Computed values

According to revPBE, rutile TiO2 (#136) (ε_[001] = -1.5%, uniaxial) (remark: doubtful: it includes the strain energy of another functional's geometry) has an energy relative to the unstrained cell of 8.235 meV/atom.

At the DFT-PBE level, cinnabar-type CdTe (#152) shows an elastic Debye temperature of 169.4 K. When CdTe (F-43m) is measured, the Debye temperature is 162.7 K (single crystal, from elastic constants).

At the DFT-PBE level, monoclinic Hf2CN (#12) (P-3m1 atomic arrangement) shows a density of states within about 0.4 eV of the Fermi level of 0.297 states/eV per atom and an energy relative to the C2/m order of 2.099 meV/atom.

According to DFT-PBE, a sheet of Ga2SbAsSe3Te3 (remark: doubtful) has an electron affinity of 5.10 eV.

At the PET-OMat-S (machine-learned potential) level, Li6BSi2 (P-62m) shows a volume of 13.1 Å³ per atom.

At the PBE+D3(BJ) level, hexagonal GaBNP (#187) (under biaxial strain of +2.4% in the (0001) plane, other dimensions fixed) shows a mean distance to the nearest neighbour of 1.891 Å, a shortest distance from P to its first shell of neighbours of 1.891 Å and a longest distance from P to its first shell of neighbours of 1.891 Å.

At the PET-OMat-S (machine-learned potential) level, tetragonal CuLiAgS2 (#119) shows an energy of formation of -0.28 eV per atom.

At the DFT-PBE level, tetragonal InYN2 (#141) shows an energy of formation of -0.70 eV per atom.

According to GFN1-xTB (tight binding), monoclinic NiCo2RuSi8 (#10) (+0.5% (001) biaxial strain) has a volume of 14.6 Å³ per atom.

According to DFT-PBEsol, tetragonal Hg5S4Se (#119) (remark: doubtful) has a shear modulus (Hill average) of 14.89 GPa, a Young's modulus (Hill average) of 41.15 GPa, an elastic constant C11 of 85.01 GPa, an elastic constant C12 of 37.37 GPa, an elastic constant C13 of 52.67 GPa and an elastic constant C33 of 68.19 GPa.

According to PET-MAD-S 1.6 (machine-learned potential), tetragonal HfTi2CN2 (#107) (+1.2% (001) biaxial strain) has an energy relative to the unstrained cell of 5.639 meV/atom and a mean in-plane stress, positive in tension of 6.899 GPa.

At the DFT-PBEsol level, rhombohedral Ag3BO3 (#155) (ε_[0001] = +1.2%, uniaxial) (remark: doubtful: the average over energy may be far from the value at the Fermi level itself, and can even change the other way) shows a density of states within about 0.2 eV of the Fermi level of 0.246 states/eV per atom.

At the PET-OMat-S (machine-learned potential) level, CuPt-ordered Ga2AsSb (R3m) (-2.25% biaxial strain in the (0001) plane, other dimensions held) shows an energy relative to the unstrained cell of 11.40 meV/atom and a mean in-plane stress, positive in tension of -3.137 GPa.

According to MEAM (force field), orthorhombic Ni6FeCo (#65) has a shear modulus (Hill average) of 90.38 GPa and a Young's modulus (Hill average) of 234.0 GPa.

At the DFT-PBEsol level, Ag2TaNbO6 (R-3) shows a density of 8.144 g/cm³, a mean distance to the nearest neighbour of 2.063 Å, a lattice constant a of 5.469 Å, a lattice constant c of 13.82 Å and a mean distance from the Ag site to its 3 nearest neighbours of 2.353 Å.

At the PBE+D3(BJ) level, monoclinic AlInSe2 (#8) (ε_[100] = -2%, uniaxial) shows a volume of 24.3 Å³ per atom.

At the DFT-r2SCAN level, cubic Ga2PdLi (#225) (+0.8% (001) biaxial strain) shows a lowest optical phonon at the zone centre (negative if imaginary) of 141.5 cm⁻¹.

At the DFT-PBEsol level, tetragonal GaSc5Y2N8 (#123) (+1% (001) biaxial strain) shows a strain normal to the (001) plane of -0.576 %.

According to DFT (LDA), zinc-blende GaN (#216) (pressurized to 4.5 GPa) has a static permittivity of 9.8. Experiment gives GaN (zincblende, F-43m) at ambient pressure a static permittivity of 9.4 (300 K).

According to MACE-MPA-0 (machine-learned potential), orthorhombic VTiSi2 (#25) (+1.2% (010) biaxial strain) has a volume of 13.8 Å³ per atom.

At the DFT (LDA) level, trigonal SnMg4SiO8 (#156) shows a calculated smallest direct gap of 2.899 eV.

According to DFT-r2SCAN, BiRuO3 (R3c) has a lattice constant a of 5.748 Å, a lattice constant c of 12.73 Å, a density of 9.796 g/cm³, a mean distance to the nearest neighbour of 2.114 Å, a shortest distance from Ru to its first shell of neighbours of 2.051 Å and a longest distance from Ru to its first shell of neighbours of 2.067 Å.

According to WC, Bi4N3F3 (C2/m) (remark: doubtful) has a density of states within about 0.2 eV of the Fermi level of 0.025 states/eV per atom.

At the DFT-PBE level, orthorhombic TaNb (#65) (same cell size and shape as NbW) shows a transverse speed of sound in a polycrystal of 2.162 km/s and an elastic Debye temperature of 282.8 K. In the lab, unstrained TaNb (alloy, Im-3m) shows a Debye temperature of 260 K (calorimetric, low-temperature specific heat).